1. GeAsN₃ (P2₁, monoclinic): HSE06 calculated bandgap 3.96 eV
2. Sc₂TeI₂ (R3̄m, rhombohedral): r²SCAN+rVV10 volume per atom 30.3 Å³/atom
3. AgMg₂InSe₄ (Pmn2₁, orthorhombic), temperature: 600, bands: hse06, carriers: electrons, doping: 19: perturbation theory (r²SCAN) electronic contribution to the dielectric constant as entered in AMSET 5.5
4. InMoO₃ (P1̄, triclinic): r²SCAN+U calculated minimum direct energy gap 1.63 eV
5. HfBr (R-3m): r²SCAN+D4 D_calc 8.73 g/cc, E_compound − E_competing phases -106 meV/atom, Fermi-level density of states 0.12 per eV per atom
6. Te2O5 (P21): Boltzmann equation in r²SCAN off-diagonal fraction κOD/κL at 300 K (BTE, r2SCAN) 3.22 %, r2SCAN Boltzmann-transport lattice thermal conductivity anisotropy (highest/lowest direction) at 300 K 3.08, minimum over directions of the lattice thermal conductivity κl at 300 K from r2SCAN Boltzmann transport 2.94 W m⁻¹ K⁻¹, mean phonon Γ/ω at 300 K (r2SCAN BTE) 1.55 %, directionally averaged lattice contribution to the thermal conductivity at 300 K (DFT, r2SCAN) 6.3 W m⁻¹ K⁻¹
7. Nd₃S₄ (I4/mmm, tetragonal): r2SCAN percentage of the positive CTE contribution offset by negative-Grüneisen modes at 300 K (r2SCAN) 3 %, r2SCAN full-QHA average linear CTE at 300 K 9.1 ppm/°C [experiment: Nd3S4 (I-43d): linear thermal expansion coefficient = 14.5 10⁻⁶/K]
8. trimanganese tellurate (R3̄, rhombohedral): HSE06 calculated bandgap 2.69 eV [experiment: optical gap = 2.6 eV (from a plot for an indirect gap, at room temperature, by diffuse reflectance, on a powder)]
9. SbAsTeSe₂ (R3m, rhombohedral): HSE06 calculated bandgap 0.48 eV
10. Zn₂Si₂As₃P (C2, monoclinic): r²SCAN+rVV10 κph,a (300 K, r2SCAN BTE) 20.68 W m⁻¹ K⁻¹, lattice thermal conductivity along the b axis at 300 K (BTE, r2SCAN) 21.54 W m⁻¹ K⁻¹, lattice contribution to the c-axis thermal conductivity at 300 K from Boltzmann transport theory at the r2SCAN level 21.92 W m⁻¹ K⁻¹, thermal-conductivity-weighted median phonon mean free path at 300 K from r2SCAN BTE calculations 318.1 nm, directionally averaged lattice thermal conductivity κl at 300 K for a monoisotopic composition (Peierls–Boltzmann equation, r2SCAN) 22.43 W m⁻¹ K⁻¹, four-phonon (4ph) share of scattering among the phonons responsible for heat transport at 300 K from the Peierls–Boltzmann equation in r2SCAN 7.8 %
11. cubic spinel zinc orthogermanate: r2SCAN volume per atom 10.3 Å³/atom [experiment: Zn2GeO4 (R-3): volume = 13.41 Å³/atom (diffraction)]
12. barium tritelluride (P4̄2₁m, tetragonal): HSE06 calculated minimum direct energy gap 1.59 eV, calculated SOC-corrected band gap 1.40 eV
13. Au₂Ta₄O₁₁ (Cc, monoclinic): TASK calculated bandgap 2.44 eV
14. Mg₇Al₂₂O₄₀ (Cm, monoclinic): r2SCAN elastic shear modulus 112 GPa, elastic modulus 284 GPa
15. Ho₃ScO₆ (Ia3̄, cubic): r2SCAN elastic shear modulus 72 GPa, elastic modulus 189 GPa
16. Bi₅Rh₂O₁₂ (C2/m, monoclinic): r2SCAN formation energy -1.13 eV/atom